Hf2BSb [P63/mmc] by r2SCAN meta-GGA -> incompressibility 132 GPa
WTe$_3$O$_{12}$ [R$\bar{3}$] by r²SCAN+rVV10 -> incompressibility 104 GPa
TaNiB [P-62m] by r2SCAN meta-GGA -> incompressibility 287 GPa
Ni$_3$Mo$_2$P [P4$_3$32] by r2SCAN meta-GGA -> incompressibility 270 GPa
La$_2$Y$_2$O$_7$ [C2/m] by r2SCAN meta-GGA -> incompressibility 137 GPa
V3P [I-4] by r2SCAN meta-GGA -> incompressibility 216 GPa
In$_2$Sc$_6$N [Fm$\bar{3}$m] by r2SCAN meta-GGA -> incompressibility 81 GPa
CdGeN2 [Pna21] by r2SCAN meta-GGA -> incompressibility 163 GPa
PbY2HfTa2O12 [P2/c] by r2SCAN meta-GGA -> incompressibility 118 GPa
CoZr$_2$ [I4/mcm] by r2SCAN meta-GGA -> incompressibility 108 GPa [expt.: bulk modulus = 100 GPa (tetragonal CuAl2-type, 303 K, high-pressure synchrotron XRD)]
VW3C4 [P63/mmc] by r2SCAN meta-GGA -> incompressibility 373 GPa
Pd$_2$Mg [I4/mmm] by r2SCAN meta-GGA -> incompressibility 126 GPa
Rh$_2$Co$_2$Fe$_3$Mn [Pn$\bar{3}$m] by r2SCAN meta-GGA -> incompressibility 197 GPa